DFT results

crystal	space group	theory	remark	result	experiment
Ca2ThMn4Si4	Immm	r²SCAN	-	E_f -0.50 eV/atom	-
thortveitite-type Mn2P2O7	C2/m	r²SCAN+U+rVV10	-	maximum local magnetic moment 4.24 Bohr magnetons; μ_0M 0.00 T; magnetic energy difference ΔE = E_other − E_FM (lowest-energy other order) -3 meV per magnetic atom	-
tetragonal triberyllium diphosphide (Be3P2)	P42/nmc, No. 137	r²SCAN+rVV10	-	calculated density 2.25 g/cm3; crystal binding energy relative to isolated atoms 4.08 eV/atom	Be3P2 (cubic, Ia-3): density 2.24 g/cm³ (298 K)
tetragonal W4MnFeB4	P4/mbm, No. 127	r²SCAN	-	E_f -0.41 eV/atom	-
InPBr	P-3m1	r²SCAN+rVV10	-	total magnetic moment per atom 0.00 μB/atom	-
tetragonal Mn3As2	P42/mcm, No. 132	r²SCAN	-	maximum local magnetic moment 4.02 Bohr magnetons; μ_0M 0.00 T; magnetic energy difference ΔE = E_other − E_FM (lowest-energy other order) -449 meV per magnetic atom	Mn3As2 (C2/m): ordered moment 4.48 μB (for Mn, give or take 0.13, the largest of four Mn sites, at 3 K, by neutron diffraction, on a powder), net moment 0.198 μB/atom (in a field of 10 kOe, at a low temperature, by magnetometry, on a powder)
tetragonal CaB2C2	I4/mcm, No. 140	r²SCAN	-	calculated density 2.70 g/cm3; decomposition energy (negative if stable) -71 meV atom⁻¹; crystal binding energy relative to isolated atoms 6.37 eV/atom	-
monoclinic RbCuBr3Cl	C2, No. 5	HSE	-	calculated minimum direct energy gap 1.45 eV	-
rhombohedral Ta2VB4C	R-3m, No. 166	r²SCAN	-	cell volume per atom 9.1 Å³ per atom	-
tetragonal CrIr	P4/mmm, No. 123	GGA-PBE	-	maximum local magnetic moment 2.45 Bohr magnetons; μ_0M 0.00 T; absolute DOS spin polarization at E_F 0.0 %; magnetic energy difference ΔE = E_other − E_FM (lowest-energy other order) -31 meV per magnetic atom	-
monoclinic BaCo2O4	C2, No. 5	r²SCAN+U	-	total magnetic moment per atom 0.00 μB/atom	-
tetragonal HfVSi	P4/nmm, No. 129	GGA-PBE	-	cell volume per atom 16.0 Å³ per atom	-
orthorhombic ZrMnIr2	Pmmm, No. 47	r²SCAN	-	G 84 GPa; elastic modulus 223 GPa	-
monoclinic NaAlSi2N4	Pc, No. 7	r²SCAN	-	E_f -1.22 eV/atom	-
VF2	P42/mnm	r²SCAN+U+rVV10	-	total magnetic moment per atom 0.00 μB/atom	-
orthorhombic thallium manganese trichloride (TlMnCl3)	Imma, No. 74	a study of an altermagnet's splitting in HSE06 (with r²SCAN+U+rVV10's k-mesh correction)	from a coarse k-mesh	HSE06 mean altermagnetic band splitting 0.028 eV	-